{"formula": "Ga4Pb", "sg": "I4/m", "xc": "optB88-vdW", "calculated band gap [eV]": 0.00}
{"formula": "Nb1 Ti3 Zn2", "sg": "P4/mmm", "xc": "optB86b-vdW", "calculated band gap [eV]": 0.00}
{"formula": "Br2 Ca1 Zn1", "sg": "R-3m", "xc": "r2SCAN", "calculated band gap [eV]": 2.80}
{"formula": "2H-MoTe2", "sg": "P63/mmc", "case": "+2.4% shear strain between [11-20] and [0001]", "measured": "unstrained MoTe2 (2H, P63/mmc): band gap 1.0 eV", "xc": "HSE06", "calculated band gap [eV]": 1.19}
{"formula": "Ag1 In1 Zr6", "sg": "Pm-3", "xc": "WC", "calculated band gap [eV]": 0.00}
{"formula": "Ge1 O6 Pt2", "sg": "C2/m", "xc": "GW (G0W0@HSE06)", "calculated band gap [eV]": 3.75}
{"formula": "Br4 In1 K3", "sg": "I4/mmm", "case": "+3.6% biaxial strain in the (001) plane", "xc": "GW (G0W0@PBEsol)", "calculated band gap [eV]": 4.13}
{"formula": "RhCu2Al", "sg": "P4mm", "xc": "r2SCAN", "calculated band gap [eV]": 0.00}
{"formula": "indium gallium zinc oxide", "sg": "R3m", "case": "-1.5% uniaxial strain along [1-100]", "measured": "unstrained InGaZnO4 (R-3m): band gap 3.27 eV (powder, optical gap)", "xc": "DD-r2SCANH+SOC", "calculated band gap [eV]": 4.00}
{"formula": "ordered AlP0.8As0.2", "sg": "I-4m2", "case": "-2.4% uniaxial strain along [100]", "xc": "ωB97X", "remark": "doubtful: the k-mesh, or the interpolation on it, may be too coarse", "calculated band gap [eV]": 7.45}
{"formula": "Cu3 P1 Te4", "sg": "P-43m", "xc": "PBEsol", "calculated band gap [eV]": 0.00}
{"formula": "FeSi-type RuSi", "sg": "P213", "case": "-0.5% uniaxial strain along [110]", "measured": "unstrained RuSi (P213): band gap 0.31 eV (activated resistivity)", "xc": "HSE06", "calculated band gap [eV]": 0.73}
{"formula": "Li3BN2", "sg": "P42/mnm", "xc": "HSE06", "calculated band gap [eV]": 4.70}
{"formula": "B1 indium mononitride", "measured": "InN (P63mc): band gap 0.7 eV (approximate)", "xc": "vdW-DF3-opt2", "calculated band gap [eV]": 0.00}
{"formula": "Ti1 Zn5", "sg": "Cmmm", "xc": "PBEsol+DMFT", "calculated band gap [eV]": 0.00}
{"formula": "Al1 In1 Te3", "sg": "P2_1/m", "xc": "r2SCAN+D3(BJ)", "calculated band gap [eV]": 0.76}